Q: What does PBE give for B2 CoAl (Pm-3m, cubic)?
A: The atomic volume is 11.6 Å^3/atom.

Q: What does PBE give for ordered AlP₀.₅As₀.₅ (Pm, monoclinic) (+0.8% uniaxial strain along [010])?
A: The atomic volume is 22.2 Å^3/atom.

Task: estimate the PBEsol result for ordered Si₀.₅Ge₀.₅ (Imm2, orthorhombic) (+0.5% biaxial strain in the (010) plane).
Answer: atomic volume 21.4 Å^3/atom

Q: What does MACE-MPA-0 (machine-learned potential) give for NiFe₂Co (I4/mmm, tetragonal)?
A: The atomic volume is 11.5 Å^3/atom.

Q: What does r2SCAN give for ordered In₀.₂₅Ga₀.₇₅Sb (Amm2, orthorhombic) (at 2 GPa)?
A: The atomic volume is 29.3 Å^3/atom.

Q: What does PBE+U give for Ni3PbTeO8 (Fdd2)?
A: The atomic volume is 13.6 Å^3/atom.

Task: estimate the PBEsol result for A-type Sc₂O₃ (+2.4% uniaxial strain along [11-20]).
Answer: atomic volume 10.9 Å^3/atom
Experimentally, unstrained Sc2O3 (Ia-3) has a volume of 11.89 Å³/atom (296 K, diffraction).

Task: estimate the r2SCAN result for ordered PbSnSe₁.₅S₀.₅ (I4/mmm, tetragonal) (at 1.5 GPa).
Answer: atomic volume 27.0 Å^3/atom

Task: estimate the BLYP result for Be₅Pt (F-43m, cubic).
Answer: atomic volume 9.1 Å^3/atom

Task: estimate the PBEsol result for Li2TaNbO6 (I4mm) (+0.75% biaxial strain in the (001) plane).
Answer: atomic volume 12.4 Å^3/atom

Task: estimate the PBEsol result for NiTiSb (F-43m, cubic).
Answer: atomic volume 16.9 Å^3/atom
In the lab, it shows a volume of 16.92 Å³/atom (diffraction).

Q: What does PET-OMat-S (machine-learned potential) give for ZrTa₂Nb₂N₅ (R3m, rhombohedral)?
A: The atomic volume is 11.2 Å^3/atom.

Q: What does PET-OMat-S (machine-learned potential) give for Li2O (Pn-3m)?
A: The atomic volume is 12.2 Å^3/atom.
In the lab, Li2O (Fm-3m) shows a volume of 8.26 Å³/atom (diffraction).

Task: estimate the PBEsol result for Sc2AlN3 (P-3m1) (-1% uniaxial strain along [11-20]).
Answer: atomic volume 10.2 Å^3/atom

Q: What does PET-MAD-S 1.6 (machine-learned potential) give for BaZrO₂Se (P4/mmm, tetragonal) (at 5 GPa)?
A: The atomic volume is 18.7 Å^3/atom.

Task: estimate the PBE result for MnPd₂Sb (P4/mmm, tetragonal) (P4/mmm order with 67% unlike pairs).
Answer: atomic volume 16.9 Å^3/atom
Experimentally, MnPd2Sb (Fm-3m) has a volume of 16.48 Å³/atom (diffraction).

Q: What does revPBE give for PdPtTe2 (P-3m1) (at 1 GPa)?
A: The atomic volume is 22.8 Å^3/atom.

Task: estimate the MACE-MPA-0 (machine-learned potential) result for Y₂VP₂O₂ (P-6m2, hexagonal) (at 2.5 GPa).
Answer: atomic volume 17.6 Å^3/atom

Task: estimate the PET-OMat-S (machine-learned potential) result for Nb₄CN₃ (P-3m1, trigonal).
Answer: atomic volume 11.3 Å^3/atom

Q: What does PET-MAD-S 1.6 (machine-learned potential) give for ordered In₀.₅Ga₀.₅AlO₃ (Cm, monoclinic) (+0.5% biaxial strain in the (001) plane)?
A: The atomic volume is 10.4 Å^3/atom.

Q: What does PBE give for B20 MnSi (P213) (+1% biaxial strain in the (111) plane)?
A: The atomic volume is 11.7 Å^3/atom.
When unstrained MnSi (P213) is measured, the volume is 11.82 Å³/atom (diffraction).

Q: What does PBE give for C54 TiSi₂ (Fddd, orthorhombic) (-0.75% uniaxial strain along [100])?
A: The atomic volume is 14.1 Å^3/atom.
In the lab, unstrained TiSi2 (Fddd) shows a volume of 14.14 Å³/atom (diffraction).

Task: estimate the PBEsol result for AuInS2 (P3m1).
Answer: atomic volume 24.2 Å^3/atom

Task: estimate the r2SCAN result for In₄GaAlAs₆ (Cm, monoclinic) (at 4 GPa).
Answer: atomic volume 25.0 Å^3/atom